Formula, Space group, System, Theory, Remark, Result, measured
Cd2Ge2P3As, #5, "silicon replacing arsenic (SiAs), substitution level 1/4", mBJ, -, total magnetization of the cell 1 μ_B; highest spin magnetic moment among all atomic sites 0.199 μ_B, -
HfTiNi2, #11, "(100) face, 14.2 Å slab", DFT (r2SCAN), -, vacuum work function 4.0 eV, -
Zn3Se2Te, #21, "iron replacing zinc (FeZn) (next to 3 Se and 1 Te), substitution level 1/12", DFT (r2SCAN), -, unit-cell edge length a 5.846 angstrom; lattice constant b 17.40 angstrom; c-axis length 5.809 angstrom; ⟨d⟩ from the doped site to its 4 NNs 2.509 angstrom; ΔV/V (per-atom volumes) 0.069 %, -
LiO, #12, -, hybrid DFT (HSE06), -, calculated largest energy gap near the Fermi level 5.076 eV; calculated energy gap between occupied and unoccupied states 5.076 eV, "LiO (P63/mmc): optical gap 3.0 eV (powder, 295 K, UV/Vis diffuse reflectance)"
La2Au4Ga3Sb, P-4m2, "neutral Ga interstitial, 30-atom cell", HSEsol, -, density of electronic states g(E) within roughly 0.4 eV on either side of the Fermi level 0.368 states/eV per atom, -
Y2HfP3, #139, -, SevenNet-l3i5 (machine-learned potential), -, elastic constant C44 38.71 GPa; isotropic Poisson ratio (VRH) 0.287; longitudinal wave velocity of the polycrystalline aggregate 5.318 km s⁻¹; isotropic aggregate VS 2.907 km s⁻¹; Debye temperature ΘD from the average sound velocity 349.5 K, -
Cs2RbScF6, Fm-3m, "(110) surface, 9.9 Å film", DFT-PBEsol, -, electron affinity χ 1.7 eV, -
Mn3Al2B2, Cmmm, -, DFT (r2SCAN), -, net spin moment 1.2 μB/atom, -
WMoSe2Te2, #12, "freestanding sheet, 1 layer thick", rev-vdW-DF2, doubtful, electron affinity χ 4.3 eV, -
Nb6NiCu, I4/mmm, -, SevenNet-l3i5 (machine-learned potential), doubtful: it relaxed to a cell whose proportions differ from the given one's by over 8%, elastic constant C44 41.15 GPa; isotropic Poisson ratio (VRH) 0.395; longitudinal wave velocity of the polycrystalline aggregate 5.274 km s⁻¹; isotropic aggregate VS 2.195 km s⁻¹; Debye temperature ΘD from the average sound velocity 288.6 K, -
Zr2Br5Cl, Amm2, -, rVV10, -, density of electronic states g(E) within roughly 0.4 eV on either side of the Fermi level 0.682 states/eV per atom, -
RbGaF3, #1, -, hybrid DFT (HSE06), -, calculated largest energy gap near the Fermi level 6.091 eV; calculated energy gap between occupied and unoccupied states 6.091 eV, -
MgTi2O4, #227, -, DFT-PBEsol, -, density of electronic states g(E) within roughly 0.4 eV on either side of the Fermi level 0.573 states/eV per atom, -
IrSn2, #225, "titanium replacing tin (TiSn), substitution level 1/16", hybrid DFT (HSE06), -, density of electronic states g(E) within roughly 0.4 eV on either side of the Fermi level 0.353 states/eV per atom, -
BiAlTe3, #11, -, DFT (r2SCAN), doubtful: it includes the strain energy of another functional's geometry, ΔHf -0.3 eV atom⁻¹, -
Ca2Pt3Cu, #166, "manganese replacing copper (MnCu), substitution level 1/4", hybrid DFT (HSE06), -, density of electronic states g(E) within roughly 0.4 eV on either side of the Fermi level 0.365 states/eV per atom; spin polarisation near the Fermi level 1.76 %; total magnetization of the cell 4.58 μ_B; highest spin magnetic moment among all atomic sites 4.316 μ_B, -
TiGeO4, #119, "(100) face, 9.3 Å slab", DFT-PBEsol, -, surface energy γ 1.0 J/m², -
6R-TaSe2, -, "ruthenium replacing tantalum (RuTa) (site 1 of 2), substitution level 1/8", BEEF-vdW, "doubtful: the cells may differ in a second way, such as a distortion that only some of them made, so their differences needn't come from the stated change", density of electronic states g(E) within roughly 0.4 eV on either side of the Fermi level 0.440 states/eV per atom, -
HfP2O6F2, #164, -, MS2, doubtful: it includes the strain energy of another functional's geometry, ΔHf -2.7 eV atom⁻¹, -
TiNb4C4, I4/m, "(001) surface, 4.4 Å film", DFT-PBEsol, -, vacuum work function 3.5 eV, -
ICl, #8, "neutral missing iodine atom (VI) (next to 1 Cl and 1 I), 32 atoms per supercell", rVV10, -, total magnetization of the cell 0.956 μ_B; highest spin magnetic moment among all atomic sites 0.103 μ_B, -
Fe3Sn7, #229, "neutral boron in an interstitial position (B_i), supercell of 40 atoms, under iron-rich conditions", DFT (r2SCAN), -, defect formation energy 1.4 eV, -
NbCrTe5, P21/m, -, DFT (r2SCAN), -, cell volume per atom 29 Å³ per atom, -
demicheleite-(Cl) (BiSCl), #62, -, r2SCAN+D3(BJ), -, unit-cell edge length a 7.806 angstrom; lattice constant b 3.988 angstrom; c-axis length 9.912 angstrom, "a = 7.75, b = 3.994, c = 9.976 Å (powder X-ray diffraction, on the paper's own axes)"
Ti3WRu2, #123, "(110) face, 6.5 Å slab", DFT (r2SCAN), -, density of electronic states g(E) within roughly 0.2 eV on either side of the Fermi level 1.157 states/eV per atom, -
Sc5Si3, #193, "calcium replacing scandium (CaSc) (8-fold site), substitution level 1/30", SCAN+rVV10, doubtful: it includes the strain energy of another functional's geometry, substitution energy 1.2 eV, -
RbNa4I5, #12, "(100) face, 13.4 Å slab", DFT-PBEsol, -, ionization energy 5.9 eV, -
Ag2SnSe3, #8, "neutral selenium interstitial (Se_i), 36 atoms per supercell, pure elements as reference", DFT-PBEsol, -, defect formation energy 0.8 eV, -
Cs2MgI4, I4/mmm, "(100) surface, 11.6 Å film", hybrid DFT (HSE06), -, ionization energy 5.7 eV, -
Fe2PtPdNi2, #123, "(101) face, 7.7 Å slab", HSE12s, -, calculated bandgap 0.0 eV, -
Ga4N3As, #8, "(010) face, 8.4 Å slab", DFT (LDA), -, ionization energy 5.2 eV, -
Hf4S4Se3Te, #156, "chlorine replacing sulfur (ClS) (site 1 of 4), substitution level 1/12", rVV10, -, substitution energy 0.0 eV, -